Q: What does HSEsol give for Mo2H (C2/m)?
A: The cell volume per atom is 11 Å³ per atom.

Task: estimate the PBEsol result for LiAg2Al3O6 (C2/m).
Answer: calculated lowest direct band-gap energy E_dir 2.075 eV

Task: estimate the HSE06+D3 result for tetragonal BiOCl (P4/nmm).
Answer: cell volume per atom 19 Å³ per atom
Experiment gives it a volume of 18.59 Å³/atom (diffraction).

Task: estimate the AM05 result for Mg2LaTaO6 (R-3) (remark: doubtful).
Answer: electron effective mass m* 1.52 mₑ

Task: estimate the PBEsol result for RhCoP (P4/nmm).
Answer: c33 498.5 GPa, c44 73.37 GPa, Poisson's ratio (Hill) 0.340, polycrystalline longitudinal sound velocity 6.475 km s⁻¹, speed of sound (shear waves, polycrystal) 3.191 km s⁻¹ and θD from the mean sound velocity 471.2 K

Task: estimate the PBEsol result for Zr2P2O (C2/m) (-3% biaxial strain in the (100) plane).
Answer: cell volume per atom 17 Å³ per atom

Task: estimate the TM result for HfTa3P2 (I4mm).
Answer: DOS near EF (about ±0.2 eV) 0.527 states/eV per atom

Task: estimate the r2SCAN+D3(BJ) result for SrCu2Te2 (I4/mmm).
Answer: calculated lowest direct band-gap energy E_dir 0.756 eV

Q: What does WC give for niobium gallium carbide (R3m)?
A: The DOS near EF (about ±0.2 eV) is 0.390 states/eV per atom and the Fermi velocity averaged over the Fermi surface is 4.802 10⁵ m/s.

Task: estimate the HISS result for gallium(III) antimonide (+3.6% shear strain between [001] and [110]).
Answer: calculated lowest direct band-gap energy E_dir 0.977 eV
Experimentally, unstrained GaSb (zincblende, F-43m) has a band gap of 0.73 eV (300 K).

Task: estimate the MACE-MPA-0 (machine-learned potential) result for TaTiRh4Al6 (I4/mmm).
Answer: bulk modulus 182 GPa

Q: What does PBEsol give for MgSnSe2 (R-3m) (at 2 GPa)?
A: The cell volume per atom is 23 Å³ per atom.